Relaxed structures from a DFT study of interstitial Cr in PbTiO3 (P4mm)

They can include metastable forms and reference structures, such as a clean host or a free molecule. Learned potentials proposed many of the starting structures, and made any amorphous part.

A periodic cell (CrO36Pb12Ti12, charge +3, net moment 3 μB), relaxed in DD-RSH-CAM with forces of up to 0.18 eV/Å left:
61
Lattice="7.6846 -3.8423 4.4826 3.8423 7.6846 -4.4826 -3.8423 7.6846 4.4826" pbc="T T T"
O 3.841 5.791 -2.609
Cr 3.847 7.685 -2.536
Ti 5.85 5.673 -2.274
O 1.9 1.906 -0.645
O 5.894 5.627 -0.569
O 1.808 5.647 -0.54
O 1.807 9.72 -0.539
Pb 0.021 3.798 0.144
Pb 3.878 3.849 0.138
Pb 7.692 3.831 0.134
Pb 0.01 7.679 0.128
Pb 7.687 7.677 0.11
Pb 3.831 11.516 0.093
Pb -0.01 11.575 0.11
Pb 3.827 7.644 0.305
O 3.844 5.789 1.648
O 1.965 7.68 1.635
O 5.729 7.662 1.611
O 3.837 9.573 1.587
O 5.766 0.026 1.665
O 3.846 1.909 1.729
O 7.681 1.925 1.716
O 5.752 3.832 1.726
O 0.013 5.779 1.724
O 7.686 5.762 1.718
O 0.002 9.588 1.702
O 1.929 11.529 1.687
O 1.929 3.842 1.76
O 1.9 0.005 1.885
O 0.009 1.894 1.894
O 9.637 3.844 1.884
Ti 1.894 9.621 2.109
Ti 5.745 9.581 2.05
Ti 9.51 1.837 2.24
Ti 5.771 1.922 2.188
Ti 5.783 5.724 2.15
Ti 1.899 5.755 2.16
Ti 9.516 5.845 2.241
Ti 2.02 2.005 2.26
O 5.783 -1.928 3.808
O -1.944 5.786 3.839
O 1.952 9.602 3.818
O 5.778 9.623 3.766
O 5.778 1.901 3.899
O 1.946 5.806 3.873
O 5.766 5.779 3.859
O 2.044 2.014 3.971
Pb 3.875 3.876 4.532
Pb -0.043 7.725 4.603
Pb 3.802 7.709 4.591
O -0.006 5.774 6.148
O 5.769 -0.01 6.196
O 3.849 1.95 6.235
O 5.697 3.846 6.248
O 1.982 3.856 6.231
O 3.843 5.725 6.232
O 5.764 7.698 6.179
Ti 5.811 1.892 6.61
Ti 1.885 5.837 6.576
Ti 5.808 5.806 6.608
Pb 3.772 3.852 8.011

A periodic cell (CrO36Pb12Ti12, charge +2, net moment 4 μB), relaxed in DD-RSH-CAM with forces of up to 0.25 eV/Å left:
61
Lattice="7.6846 -3.8423 4.4826 3.8423 7.6846 -4.4826 -3.8423 7.6846 4.4826" pbc="T T T"
O 3.844 5.743 -2.629
Cr 3.845 7.681 -2.638
Ti 5.83 5.688 -2.262
O 1.876 1.895 -0.698
O 1.833 5.655 -0.553
O 5.864 5.655 -0.556
O 1.837 9.694 -0.541
Pb 0.027 7.68 0.143
Pb 7.675 7.672 0.133
Pb 3.832 11.505 0.123
Pb 0.012 11.598 0.122
Pb 0.028 3.793 0.153
Pb 7.702 3.84 0.163
Pb 3.873 3.858 0.173
Pb 3.818 7.643 0.328
O 5.75 0.021 1.65
O 3.842 1.928 1.739
O 7.681 1.907 1.703
O 5.769 3.836 1.742
O 0.01 5.748 1.713
O 3.843 5.761 1.748
O 7.689 5.761 1.72
O 1.926 7.679 1.727
O 5.757 7.666 1.689
O 0.007 9.617 1.693
O 3.834 9.592 1.678
O 1.934 11.533 1.699
O 1.929 3.838 1.769
O 1.942 0.004 1.855
O 0.004 1.934 1.864
O 9.589 3.841 1.865
Ti 5.752 9.591 2.065
Ti 5.774 1.919 2.177
Ti 9.531 1.852 2.227
Ti 5.788 5.74 2.188
Ti 1.896 5.757 2.2
Ti 9.535 5.827 2.239
Ti 1.897 9.625 2.155
Ti 1.99 1.985 2.261
O 5.813 -1.958 3.765
O -1.969 5.809 3.802
O 5.83 9.67 3.776
O 5.791 1.886 3.888
O 1.903 5.783 3.912
O 5.801 5.77 3.898
O 1.918 9.635 3.863
O 1.997 1.975 3.971
Pb 3.865 3.857 4.54
Pb -0.064 7.726 4.621
Pb 3.805 7.708 4.603
O 3.844 5.743 6.145
O -0.012 5.765 6.149
O 5.754 7.701 6.149
O 5.753 -0.013 6.181
O 3.853 1.945 6.159
O 5.736 3.845 6.172
O 1.955 3.852 6.156
Ti 1.888 5.815 6.532
Ti 5.802 1.894 6.573
Ti 5.808 5.807 6.551
Pb 3.818 3.885 8.02
